Simulation summary

Task: estimate the r2SCAN+rVV10 result for PbHfBr6 (R-3).
Answer: orientation-averaged dn/dp 40.56 10⁻³ per GPa, largest stress-optical coefficient 43.69 per TPa, maximum acousto-optic figure of merit M$_{2}$ for longitudinal waves 81.1 10⁻¹⁵ s³/kg and maximum n⁷p²/(ρv) for Brillouin scattering 997.4 10⁻⁹ m² s/kg

Q: What does HSE06 give for Li2LuSbS4 (R-3m)?
A: The mean atomic volume is 19.8 Å^3/atom.

Task: estimate the r2SCAN result for monoclinic Tl$_{2}$Cu$_{2}$HfS$_{4}$ (C2/m).
Answer: mean atomic volume 21.1 Å^3/atom

Task: estimate the r2SCAN, of the electrons alone, at long wavelengths result for rhombohedral RbLiPb$_{2}$Te$_{3}$ (R3m).
Answer: birefringence Δn 0.757 and optical index n 3.086

Task: estimate the r2SCAN result for Y3InSb4O16 (P2).
Answer: mean atomic volume 12.6 Å^3/atom

Task: estimate the r2SCAN+rVV10 result for rhombohedral NaGeH(OH) (R-3m).
Answer: ΔH$_{f}$ -0.80 eV per atom

Task: estimate the r2SCAN result for AcNbO3 (Pm-3m).
Answer: highest magnetic moment on any atom 0.50 Bohr magnetons, magnetization 0.00 T, absolute spin polarisation at the Fermi level 0.0 % and energy of the lowest non-ferromagnetic order relative to the ferromagnetic state -30 meV per magnetic atom

Task: estimate the r2SCAN result for tetragonal ordered K$_{0.6}$Na$_{0.4}$F (I4/mmm).
Answer: electronic part of the relative permittivity (ε$_{el}$) 1.90, lowest optical phonon frequency -23 cm-1 and maximum phonon frequency ω$_{max}$ at Γ (with NAC) 390 cm-1

Task: estimate the r2SCAN, averaged at 300 K result for trigonal RaZn$_{2}$P$_{2}$ (P-3m1).
Answer: ⟨m$_{h}$*⟩ 0.45 mₑ

Task: estimate the a calculation of effective masses (r2SCAN on HSE06's structure, without spin-orbit coupling) result for rhombohedral SrLaAlSnO$_{6}$ (R3).
Answer: lowest hole effective mass in any crystal direction 1.76 mₑ, maximum eigenvalue of the hole effective-mass tensor 1.76 mₑ, VB1–VB2 splitting at the VBM 0.85 eV, minimum energy separation to the next conduction band for states near the CBM 0.65 eV and minimum energy spacing between the highest and second-highest valence bands near the band edge 0.43 eV

Q: What does r2SCAN give for eta-aluminum fluoride?
A: The mean atomic volume is 14.0 Å^3/atom.
In the lab, AlF3 (R-3c) shows a volume of 10.90 Å³/atom (diffraction).

Task: estimate the r2SCAN result for monoclinic LiTi$_{5}$N$_{6}$ (C2/m).
Answer: net magnetization 0.00 μ_B/atom

Task: estimate the PBEsol result for rhombohedral Sc$_{2}$Cd$_{6}$SnC (R-3m) (wavelength: 600, thickness: 10).
Answer: minimum plasma energy over polarizations 1.90 eV, ratio of the second-largest to the largest principal plasma energy 1, reflectance R at λ = 600 nm 87 %, localized surface plasmon resonance quality factor −ε$_{1}$/ε$_{2}$ at 600 nm 2.17, L* colour parameter 94 and a* value 0.00

Task: estimate the BEEF-vdW result for orthorhombic Ca$_{3}$C$_{3}$S (Aem2).
Answer: density ρ 2.56 g/cm^3

Q: What does PBEsol, Reuss's bound at 300 K give for orthorhombic RbOH (rubidium hydroxide) (Cmc2$_{1}$)?
A: The Reuss-averaged bulk modulus at 300 K (PBEsol) is 21 GPa.

Task: estimate the r2SCAN result for InNb2O5 (Cmmm).
Answer: mean atomic volume 12.8 Å^3/atom